First-principles data

Calculations on a vacancy on O's site in wurtzite BeO (P63mc) (charge +2, no free-carrier scattering, 1e20 defects/cm³, averaged over directions) with PBEsol (partly with r2SCAN force constants) + T-matrix and Boltzmann transport (remark: the same calculation in r2SCAN missed its lab check on dopants that give free carriers; the defect's scattering is probably a little low; a lower structure may have been missed; this charge state may not be the stable one) yield a lattice thermal conductivity (LTC) at T = 200 K of 250 W/(m·K), a lattice thermal conductivity (LTC) at T = 400 K of 132 W/(m·K) and a lattice thermal conductivity (LTC) at T = 600 K of 94.2 W/(m·K).

With r2SCAN + T-matrix and Boltzmann transport, we obtain for silver substituting for silicon (Ag(Si)) in beta-silicon carbide (charge q = 0, 2S = 3, n_def = 1×10²⁰ cm⁻³) (remark: this method missed its lab check; leaves out scattering by the defect's spin or reorientation; may not be converged in the phonon mesh) a lattice thermal conductivity (LTC) at T = 200 K of 265 W/(m·K), a lattice thermal conductivity (LTC) at T = 400 K of 167 W/(m·K) and a lattice thermal conductivity (LTC) at T = 600 K of 123 W/(m·K).

With PBEsol (partly with r2SCAN force constants) + T-matrix and Boltzmann transport, we obtain for phosphorus substituting for antimony (P(Sb)) in zinc-blende gallium antimonide (neutral defects at 1e20 cm⁻³) (remark: the same calculation in r2SCAN missed its lab check; the host's gap nearly or wholly closes in this functional) a lattice thermal conductivity (LTC) at T = 200 K of 31.4 W/(m·K), a lattice thermal conductivity (LTC) at T = 400 K of 16.2 W/(m·K) and a lattice thermal conductivity (LTC) at T = 600 K of 10.3 W/(m·K).

Calculations on interstitial aluminum (Al(i)) in diamond-cubic germanium (q = +1, n_def = 1 × 10²⁰ cm⁻³, no scattering by free carriers) with PBEsol (partly with r2SCAN force constants) + T-matrix and Boltzmann transport (remark: the same calculation in r2SCAN missed its lab check on dopants that give free carriers; from a small supercell, whose images affect the defect strongly; the host's gap nearly or wholly closes in this functional) yield a lattice thermal conductivity (LTC) at T = 200 K of 51.5 W/(m·K), a lattice thermal conductivity (LTC) at T = 400 K of 27.0 W/(m·K) and a lattice thermal conductivity (LTC) at T = 600 K of 18.1 W/(m·K).

With r2SCAN + T-matrix and Boltzmann transport, we obtain for arsenic substituting for silicon (As(Si)) in beta-silicon nitride (charge state -1, off-site As (interstitial–vacancy-like), free-carrier scattering neglected, defect concentration 1×10²⁰ cm⁻³, directionally averaged) (remark: this method missed its lab check on dopants that give free carriers; the defect's scattering is probably a little low; may not be converged in the phonon mesh; this method makes the pure crystal's conductivity far too high) a lattice thermal conductivity (LTC) at T = 200 K of 118 W/(m·K), a lattice thermal conductivity (LTC) at T = 400 K of 65.0 W/(m·K) and a lattice thermal conductivity (LTC) at T = 600 K of 47.0 W/(m·K).

With r2SCAN + T-matrix and Boltzmann transport, we obtain for indium substituting for boron (In(B)) in zinc-blende boron nitride (neutral defects at 1e20 cm⁻³) (remark: this method missed its lab check) a lattice thermal conductivity (LTC) at T = 200 K of 369 W/(m·K), a lattice thermal conductivity (LTC) at T = 400 K of 278 W/(m·K) and a lattice thermal conductivity (LTC) at T = 600 K of 243 W/(m·K).

Calculations on sodium substituting for indium (Na(In)) in bixbyite indium oxide (C2 site of the In sublattice, no net charge, 1x10^20 defects per cm^3) with r2SCAN + T-matrix and Boltzmann transport (remark: this method missed its lab check) yield a lattice thermal conductivity (LTC) at T = 200 K of 16.2 W/(m·K), a lattice thermal conductivity (LTC) at T = 400 K of 8.17 W/(m·K) and a lattice thermal conductivity (LTC) at T = 600 K of 5.70 W/(m·K).

Calculations on germanium substituting for gallium (Ge(Ga)) in cubic gallium phosphide (q = +1, n_def = 1 × 10²⁰ cm⁻³, no scattering by free carriers) with PBEsol (partly with r2SCAN force constants) + T-matrix and Boltzmann transport (remark: the same calculation in r2SCAN missed its lab check on dopants that give free carriers; the defect's scattering is probably a little low) yield a lattice thermal conductivity (LTC) at T = 200 K of 145 W/(m·K), a lattice thermal conductivity (LTC) at T = 400 K of 61.3 W/(m·K) and a lattice thermal conductivity (LTC) at T = 600 K of 36.3 W/(m·K).

With PBEsol (partly with r2SCAN force constants) + T-matrix and Boltzmann transport, we obtain for a substitutional bromine impurity (Br(C)) in diamond (carbon) (q = +1, n_def = 1 × 10²⁰ cm⁻³, no scattering by free carriers) (remark: the same calculation in r2SCAN missed its lab check on dopants that give free carriers; from a small supercell, whose images affect the defect strongly; the force constants are rough) a lattice thermal conductivity (LTC) at T = 200 K of 678 W/(m·K), a lattice thermal conductivity (LTC) at T = 400 K of 398 W/(m·K) and a lattice thermal conductivity (LTC) at T = 600 K of 363 W/(m·K).

Calculations on indium substituting for hafnium (In(Hf)) in baddeleyite-type hafnium oxide (q = -1, defect density 1×10²⁰ cm⁻³, without phonon-carrier scattering, orientational average) with HSE06 (partly with r2SCAN force constants) + T-matrix and Boltzmann transport (remark: the same calculation in r2SCAN missed its lab check on dopants that give free carriers; the defect's scattering is probably a little low; the host's anharmonic force constants fit less well than usual) yield a lattice thermal conductivity (LTC) at T = 200 K of 19.8 W/(m·K), a lattice thermal conductivity (LTC) at T = 400 K of 9.18 W/(m·K) and a lattice thermal conductivity (LTC) at T = 600 K of 6.19 W/(m·K).

Calculations on a substitutional germanium impurity (Ge(Si)) in c-silicon (neutral defects at 1e20 cm⁻³) with r2SCAN + T-matrix and Boltzmann transport (remark: this method missed its lab check) yield a lattice thermal conductivity (LTC) at T = 200 K of 156 W/(m·K), a lattice thermal conductivity (LTC) at T = 400 K of 77.2 W/(m·K) and a lattice thermal conductivity (LTC) at T = 600 K of 52.0 W/(m·K).

With r2SCAN + T-matrix and Boltzmann transport, we obtain for molybdenum substituting for aluminum (Mo(Al)) in zinc-blende aluminum arsenide (F-43m, no. 216) (q = +1, S = 2/2, without phonon–carrier scattering, n_def = 1×10²⁰ cm⁻³) (remark: this method missed its lab check on dopants that give free carriers; the defect's scattering is probably a little low; leaves out scattering by the defect's spin or reorientation) a lattice thermal conductivity (LTC) at T = 200 K of 56.4 W/(m·K), a lattice thermal conductivity (LTC) at T = 400 K of 32.7 W/(m·K) and a lattice thermal conductivity (LTC) at T = 600 K of 23.4 W/(m·K).

Calculations on Y on In's site in zinc-blende InAs (F-43m) (neutral, 1e20 defects/cm³) with r2SCAN + T-matrix and Boltzmann transport (remark: this method missed its lab check; the host's gap nearly or wholly closes in this functional) yield a lattice thermal conductivity (LTC) at T = 200 K of 19.2 W/(m·K), a lattice thermal conductivity (LTC) at T = 400 K of 10.6 W/(m·K) and a lattice thermal conductivity (LTC) at T = 600 K of 7.23 W/(m·K).

With r2SCAN + T-matrix and Boltzmann transport, we obtain for gadolinium substituting for gallium (Gd(Ga)) in wurtzite gallium nitride (neutral defects, 1 × 10²⁰ cm⁻³, directionally averaged) (remark: this method missed its lab check) a lattice thermal conductivity (LTC) at T = 200 K of 129 W/(m·K), a lattice thermal conductivity (LTC) at T = 400 K of 79.3 W/(m·K) and a lattice thermal conductivity (LTC) at T = 600 K of 59.1 W/(m·K).

Calculations on lead substituting for gallium (Pb(Ga)) in cubic gallium arsenide (q = +1, n_def = 1 × 10²⁰ cm⁻³, no scattering by free carriers) with HSE06 (partly with r2SCAN force constants) + T-matrix and Boltzmann transport (remark: the same calculation in r2SCAN missed its lab check on dopants that give free carriers; the defect's scattering is probably a little low; from a small supercell, whose images affect the defect strongly) yield a lattice thermal conductivity (LTC) at T = 200 K of 35.2 W/(m·K), a lattice thermal conductivity (LTC) at T = 400 K of 20.1 W/(m·K) and a lattice thermal conductivity (LTC) at T = 600 K of 14.1 W/(m·K).

Calculations on Pt on In's site in zinc-blende InP (F-43m) (charge -1, no free-carrier scattering, 1e20 defects/cm³) with r2SCAN + T-matrix and Boltzmann transport (remark: this method missed its lab check on dopants that give free carriers; the defect's scattering is probably a little low; rough, as its electronic state depends on the k-points) yield a lattice thermal conductivity (LTC) at T = 200 K of 26.6 W/(m·K), a lattice thermal conductivity (LTC) at T = 400 K of 15.7 W/(m·K) and a lattice thermal conductivity (LTC) at T = 600 K of 11.3 W/(m·K).

With HSE06 (partly with r2SCAN force constants) + T-matrix and Boltzmann transport, we obtain for N on O's site in α-Ga2O3 (R-3c) (charge -1, no free-carrier scattering, 1e20 defects/cm³, averaged over directions) (remark: the same calculation in r2SCAN missed its lab check on dopants that give free carriers; the defect's scattering is probably a little low) a lattice thermal conductivity (LTC) at T = 200 K of 24.1 W/(m·K), a lattice thermal conductivity (LTC) at T = 400 K of 10.4 W/(m·K) and a lattice thermal conductivity (LTC) at T = 600 K of 6.82 W/(m·K).

With r2SCAN + T-matrix and Boltzmann transport, we obtain for vanadium substituting for tin in rutile tin dioxide (q = +1, defect density 1×10²⁰ cm⁻³, without phonon-carrier scattering, orientational average) (remark: this method missed its lab check on dopants that give free carriers; the defect's scattering is probably a little low; the change in the bonds probably reaches beyond the atoms calculated) a lattice thermal conductivity (LTC) at T = 200 K of 54.9 W/(m·K), a lattice thermal conductivity (LTC) at T = 400 K of 27.3 W/(m·K) and a lattice thermal conductivity (LTC) at T = 600 K of 18.2 W/(m·K).

With PBEsol (partly with r2SCAN force constants) + T-matrix and Boltzmann transport, we obtain for fluorine substituting for arsenic (F(As)) in cubic boron arsenide (F-43m, no. 216) (charge state 0, optimized geometry with off-center F, 1E20 defects/cc) (remark: the same calculation in r2SCAN missed its lab check; from a small supercell, whose images affect the defect strongly) a lattice thermal conductivity (LTC) at T = 200 K of 131 W/(m·K), a lattice thermal conductivity (LTC) at T = 400 K of 79.7 W/(m·K) and a lattice thermal conductivity (LTC) at T = 600 K of 63.5 W/(m·K).

Calculations on Sc on Ga's site in ZnInGaO4 (R3m) (ordered model, neutral, 1e20 defects/cm³, averaged over directions) with r2SCAN + T-matrix and Boltzmann transport (remark: this method missed its lab check; the real, disordered material conducts heat much less well) yield a lattice thermal conductivity (LTC) at T = 200 K of 42.0 W/(m·K), a lattice thermal conductivity (LTC) at T = 400 K of 16.9 W/(m·K) and a lattice thermal conductivity (LTC) at T = 600 K of 10.7 W/(m·K).

With HSE06 (partly with r2SCAN force constants) + T-matrix and Boltzmann transport, we obtain for carbon substituting for oxygen (C(O)) in rock-salt magnesium oxide (q = -2, n_def = 1 × 10²⁰ cm⁻³, no scattering by free carriers) (remark: the same calculation in r2SCAN missed its lab check on dopants that give free carriers; the defect's scattering is probably a little low) a lattice thermal conductivity (LTC) at T = 200 K of 72.5 W/(m·K), a lattice thermal conductivity (LTC) at T = 400 K of 34.6 W/(m·K) and a lattice thermal conductivity (LTC) at T = 600 K of 22.3 W/(m·K).

With HSE06 (partly with r2SCAN force constants) + T-matrix and Boltzmann transport, we obtain for sodium substituting for aluminum (Na(Al)) in corundum (alumina) (q = -2, defect density 1×10²⁰ cm⁻³, without phonon-carrier scattering, orientational average) (remark: the same calculation in r2SCAN missed its lab check on dopants that give free carriers; the defect's scattering is probably a little low) a lattice thermal conductivity (LTC) at T = 200 K of 57.3 W/(m·K), a lattice thermal conductivity (LTC) at T = 400 K of 23.1 W/(m·K) and a lattice thermal conductivity (LTC) at T = 600 K of 15.2 W/(m·K).

Calculations on hydrogen substituting for antimony (H(Sb)) in aluminum antimonide (F-43m, no. 216) (defect charge -2, off-center H resembling an interstitial next to a vacancy, scattering by free carriers excluded, 1e20 defects per cm³) with r2SCAN + T-matrix and Boltzmann transport (remark: this method missed its lab check on dopants that give free carriers; the defect's scattering is probably a little low; rough, as an atom is too loosely held to be harmonic) yield a lattice thermal conductivity (LTC) at T = 200 K of 9.79 W/(m·K), a lattice thermal conductivity (LTC) at T = 400 K of 7.33 W/(m·K) and a lattice thermal conductivity (LTC) at T = 600 K of 5.99 W/(m·K).

Calculations on interstitial lithium (Li(i)) in 2H-aluminum nitride (q = +1, defect density 1×10²⁰ cm⁻³, without phonon-carrier scattering, orientational average) with PBEsol (partly with r2SCAN force constants) + T-matrix and Boltzmann transport (remark: the same calculation in r2SCAN missed its lab check on dopants that give free carriers; the defect's scattering is probably a little low) yield a lattice thermal conductivity (LTC) at T = 200 K of 379 W/(m·K), a lattice thermal conductivity (LTC) at T = 400 K of 154 W/(m·K) and a lattice thermal conductivity (LTC) at T = 600 K of 99.5 W/(m·K).

With r2SCAN + T-matrix and Boltzmann transport, we obtain for ruthenium substituting for silicon (Ru(Si)) in zinc-blende Ge0.5Si0.5 (modeled as ordered, uncharged defects at 1E20/cm³) (remark: this method missed its lab check; the real, disordered material conducts heat much less well) a lattice thermal conductivity (LTC) at T = 200 K of 77.2 W/(m·K), a lattice thermal conductivity (LTC) at T = 400 K of 44.5 W/(m·K) and a lattice thermal conductivity (LTC) at T = 600 K of 33.1 W/(m·K).

Calculations on cubic cadmium telluride with r2SCAN + Boltzmann transport (3- and 4-phonon and isotope scattering) (remark: well above measurements, though those samples conduct poorly) yield a lattice thermal conductivity (LTC) at T = 200 K of 10.2 W/(m·K), a lattice thermal conductivity (LTC) at T = 300 K of 6.11 W/(m·K), a lattice thermal conductivity (LTC) at T = 400 K of 4.22 W/(m·K) and a lattice thermal conductivity (LTC) at T = 600 K of 2.44 W/(m·K). In the lab, CdTe (F-43m) shows a thermal conductivity of 7.5 W/(m K) (300 K).

Calculations on oxygen substituting for nitrogen (O(N)) in wurtzite indium nitride (P63mc, no. 186) (q = +1, defect density 1×10²⁰ cm⁻³, without phonon-carrier scattering, orientational average) with r2SCAN + T-matrix and Boltzmann transport (remark: this method missed its lab check on dopants that give free carriers; the defect's scattering is probably a little low) yield a lattice thermal conductivity (LTC) at T = 200 K of 155 W/(m·K), a lattice thermal conductivity (LTC) at T = 400 K of 70.4 W/(m·K) and a lattice thermal conductivity (LTC) at T = 600 K of 44.0 W/(m·K).